Task: estimate the DFT-PBEsol result for ordered In$_{0.5}$Ga$_{0.5}$Al$_{2}$NP$_{2}$ (Cm).
Answer: volume 17.4 Å³/atom

Task: estimate the PET-OMat-S (machine-learned potential) result for VSnGe (P3$_{2}$12).
Answer: volume 17.3 Å³/atom

Q: What does DFT-r2SCAN give for Mg$_{3}$CTe (Pm$\bar{3}$m)?
A: The volume is 17.8 Å³/atom.

Task: estimate the DFT-r2SCAN result for Tl$_{5}$In$_{3}$C$_{6}$ (Pm).
Answer: volume 18.5 Å³/atom

Task: estimate the r2SCAN+D3(BJ) result for In$_{3}$Al$_{2}$N$_{2}$P$_{3}$ (Imm2).
Answer: volume 18.8 Å³/atom

Task: estimate the DFT-r2SCAN result for SrCaZrPbO6 (R3).
Answer: volume 14.0 Å³/atom

Task: estimate the MACE-MPA-0 (machine-learned potential) result for IrRh5Co8 (C2).
Answer: volume 12.6 Å³/atom

Q: What does DFT-r2SCAN give for Mg4Ag4BiSb3 (I4mm)?
A: The volume is 22.5 Å³/atom.

Task: estimate the r2SCAN+SOC result for V$_{6}$IrAu (Pm$\bar{3}$).
Answer: volume 13.8 Å³/atom

Task: estimate the DFT-r2SCAN result for Sr$_{2}$CaCr$_{3}$Ni$_{3}$P$_{6}$ (F222).
Answer: volume 16.8 Å³/atom

Q: What does DFT (LDA) give for HfPt$_{2}$Pb (P4/mmm)?
A: The volume is 18.3 Å³/atom.

Task: estimate the DFT-PBEsol result for scheelite-type barium tungstate.
Answer: volume 16.4 Å³/atom

Q: What does DFT-r2SCAN give for TaNb5B8 (C2)?
A: The volume is 10.4 Å³/atom.

Task: estimate the optB88-vdW result for ordered Al$_{0.75}$Ga$_{0.25}$P$_{0.25}$As$_{0.5}$Sb$_{0.25}$ (P1).
Answer: volume 24.8 Å³/atom

Q: What does DFT-r2SCAN give for Pb$_{6}$Se$_{3}$STe$_{2}$ (C2)?
A: The volume is 30.8 Å³/atom.

Task: estimate the DFT-PBEsol result for UNi$_{2}$Sn (Fm$\bar{3}$m).
Answer: volume 16.2 Å³/atom
Experimentally, it has a volume of 17.05 Å³/atom (diffraction).

Task: estimate the DFT-r2SCAN result for Zr12C6As2PSe3 (P-62m).
Answer: volume 16.4 Å³/atom

Task: estimate the DFT-PBEsol result for LaCu$_{3}$Ni$_{2}$ (P6/mmm).
Answer: volume 14.4 Å³/atom

Q: What does DFT-r2SCAN give for fluorite-type PtSn$_{2}$?
A: The volume is 22.8 Å³/atom.
Measurements on it find a volume of 22.25 Å³/atom (diffraction).

Task: estimate the DFT-r2SCAN result for Ti$_{2}$Ir (I4/mmm).
Answer: volume 15.3 Å³/atom

Q: What does SevenNet-l3i5 (machine-learned potential) give for Sr4TaNb3O14 (Amm2)?
A: The volume is 14.6 Å³/atom.

Task: estimate the MACE-MPA-0+D3(BJ) (machine-learned potential) result for K$_{3}$Cl$_{2}$I (P$\bar{3}$m1).
Answer: volume 34.6 Å³/atom

Task: estimate the DFT-PBEsol result for Li$_{3}$AgBi$_{4}$Zr$_{2}$O$_{8}$Se$_{4}$ (C222).
Answer: volume 15.5 Å³/atom

Q: What does PET-OMat-S (machine-learned potential) give for Ta$_{3}$Fe$_{8}$Sn (R3m)?
A: The volume is 13.4 Å³/atom.

Task: estimate the DFT-r2SCAN result for Cs$_{2}$AgCuBr$_{3}$Cl$_{3}$ (Fmm2).
Answer: volume 29.8 Å³/atom

Task: estimate the r2SCAN+D4 result for AuCuIn4 (P4/mmm).
Answer: volume 22.0 Å³/atom

Q: What does DFT-r2SCAN give for Cd$_{3}$Ga (Cmcm)?
A: The volume is 21.4 Å³/atom.

Task: estimate the rVV10 result for NbSn$_{2}$S$_{4}$Se$_{2}$ (C2/m).
Answer: volume 24.1 Å³/atom

Q: What does DFT-r2SCAN give for BaMg2FeH8 (P-3m1)?
A: The volume is 10.2 Å³/atom.

Task: estimate the DFT-r2SCAN result for Cu$_{2}$CdAlTe$_{4}$ (Fmm2).
Answer: volume 28.6 Å³/atom

Task: estimate the DFT-PBEsol result for ordered Hg$_{0.5}$Zn$_{0.5}$Se (I$\bar{4}$2d).
Answer: volume 25.4 Å³/atom

Q: What does DFT-PBEsol give for CoCu$_{5}$Sn$_{6}$ (R$\bar{3}$)?
A: The volume is 17.9 Å³/atom.